r2SCAN run on InSc3O6 (#6), at 4 GPa finished: volume per atom = 12 Å3/atom
GW (G0W0@PBEsol) run on WMoS2Se2 (#156), under uniaxial strain of +2% in the [11-20] direction, other dimensions fixed finished: theoretical bandgap energy = 1.1 eV [experimental value: WMoS2Se2 (alloy, P63/mmc): optical gap 1.74 eV (nanostructure, UV-Vis absorbance)]